{"formula": "hexagonal MnFe2Co(11-20) slab", "sg": "P-6m2", "case": "film thickness 4.9 Å", "xc": "vdW-DF-C09", "N(E) within ~0.2 eV of EF [states/eV per atom]": 1.295, "DOS spin polarization near EF [%]": -26.95, "highest spin magnetic moment among all atomic sites [Bohr magnetons]": 3.914}
{"formula": "orthorhombic WRu6Al5", "sg": "Cmmm", "xc": "r2SCAN+SOC", "N(E) within ~0.4 eV of EF [states/eV per atom]": 0.491}
{"formula": "NbCoSi", "sg": "P4/nmm", "case": "(001) surface, 12.3 Å film", "xc": "TM", "N(E) within ~0.2 eV of EF [states/eV per atom]": 0.540}
{"formula": "tetragonal Hf2ZrCo3", "sg": "P4/mmm", "xc": "r2SCAN meta-GGA", "remark": "doubtful", "VRH shear modulus G [GPa]": 78.51, "isotropic Young's modulus in the Voigt–Reuss–Hill (VRH) scheme [GPa]": 199.4, "second-order elastic constant C11 [GPa]": 251.0, "second-order elastic constant C12 [GPa]": 92.17, "second-order elastic constant C13 [GPa]": 88.40, "second-order elastic constant C33 [GPa]": 262.7}
{"formula": "Au3Cd5", "sg": "C2/c", "case": "Sn substituting for Cd (6-fold site), 1 in 20", "xc": "r2SCAN+SOC", "remark": "doubtful: it includes the strain energy of another functional's geometry", "substitution energy [eV]": 0.67}
{"formula": "Co4InO8", "sg": "F-43m", "case": "(001) surface, 4.1 Å film", "xc": "r2SCAN meta-GGA", "net magnetization [Bohr magnetons per atom]": 0.08}
{"formula": "tetragonal ScZrIn(100) slab", "sg": "I4mm", "case": "film thickness 6.6 Å", "xc": "r2SCAN meta-GGA", "N(E) within ~0.2 eV of EF [states/eV per atom]": 1.292}
{"formula": "LiMnF4", "sg": "P21/c", "case": "(010) surface, 7.0 Å film", "xc": "r2SCAN meta-GGA", "ionization energy [eV]": 7.51}
{"formula": "monoclinic Pb5HgTe6", "sg": "C2/m", "xc": "r2SCAN meta-GGA", "shortest interatomic distance [Å]": 3.127}
{"formula": "cubic IrAsTe(001) slab", "sg": "P2_13", "case": "film thickness 15.4 Å", "xc": "r2SCAN meta-GGA", "CBM depth below vacuum [eV]": 4.57}
{"formula": "Ba2Zn2AsSbF2", "sg": "P4mm", "case": "neutral Zn vacancy, 32-atom cell", "xc": "r2SCAN meta-GGA", "avg. 1NN radial relaxation around the defect (+ outward, − inward) [Å]": -0.087, "largest displacement of a host atom [Å]": 0.180}
{"formula": "monoclinic Ti5O2(001) slab", "sg": "C2/c", "case": "film thickness 5.4 Å", "xc": "GGA-PBEsol", "workfunction [eV]": 3.16}
{"formula": "rhombohedral Ta2CoAl3", "sg": "R-3m", "xc": "PBEsol+DMFT", "max. long-lived d moment (PM state) [Bohr magnetons]": 0.255, "maximum equal-time d-shell moment [Bohr magnetons]": 1.403, "quasiparticle mass enhancement factor m*/mb": 1.194}
{"formula": "PdPt3Ni6", "sg": "Pm", "xc": "r2SCAN meta-GGA", "N(E) within ~0.4 eV of EF [states/eV per atom]": 0.879, "DOS spin polarization near EF [%]": -57.49, "highest spin magnetic moment among all atomic sites [Bohr magnetons]": 0.994, "excess enthalpy over a mechanical mixture of Pm Pt2Ni3 and Pm Pd2Ni3 [meV atom⁻¹]": -15.27}
{"formula": "Rh4CoNi5", "sg": "C2/m", "case": "(100) surface, 12.8 Å film", "xc": "r2SCAN+rVV10", "calculated E_gap [eV]": 0.00}
{"formula": "Co6PdNi", "sg": "P3m1", "case": "(11-20) surface, 6.3 Å film", "xc": "BEEF-vdW", "net magnetization [Bohr magnetons per atom]": 1.46}
{"formula": "YSi2", "sg": "P6/mmm", "case": "Ru substituting for Si, 1 in 16", "xc": "r2SCAN+SOC", "substitution energy [eV]": -2.28}
{"formula": "rhombohedral Pb2O3(11-20) slab", "sg": "R-3", "case": "film thickness 11.5 Å", "xc": "GGA-PBEsol", "ionization energy [eV]": 5.93}
{"formula": "trigonal AgAlS2", "sg": "P3m1", "case": "sulfur-site carbon (C_S) (4-fold site), 1 in every 18 substituted", "xc": "optPBE-vdW", "calculated maximum gap around the Fermi energy [eV]": 1.032, "calculated electronic gap between occupied and empty levels [eV]": 0.000, "experiment": "undoped AgAlS2 (I-42d): band gap 3.13 eV (single crystal, room-temperature gap)"}
{"formula": "Rb4In2S5", "sg": "P-1", "case": "N substituting for S (site 3 of 5), 5% N", "xc": "HSE06 hybrid DFT", "cell parameter a [Å]": 7.702, "lattice parameter b [Å]": 9.438, "c-axis length [Å]": 10.87, "average bond length at the dopant site (2 nearest neighbors) [Å]": 2.176, "ΔV_atom/V_atom [%]": -0.956}
{"formula": "1T-VS2", "sg": "P-3m1", "xc": "PBEsol+DMFT", "max. long-lived d moment (PM state) [Bohr magnetons]": 0.454, "maximum equal-time d-shell moment [Bohr magnetons]": 1.837}
{"formula": "rhombohedral Ca4Pt2Pd", "sg": "R-3m", "xc": "HSE06 hybrid DFT", "formation enthalpy [eV/atom]": -0.83}
{"formula": "monoclinic ordered MoSe1.25Te0.75", "sg": "Cm", "case": "selenium-site sulfur (S_Se) (site 1 of 5), with 20% sulfur", "xc": "HSE06+D3(BJ)", "calculated maximum gap around the Fermi energy [eV]": 1.148, "calculated electronic gap between occupied and empty levels [eV]": 1.148}
{"formula": "MgYZn", "sg": "P-62m", "case": "(10-10) surface, 19.3 Å film", "xc": "r2SCAN meta-GGA", "average nearest-neighbour interatomic distance [Å]": 2.884, "distance between the top and bottom atomic planes of the slab [Å]": 18.05, "shortest interatomic distance [Å]": 2.761}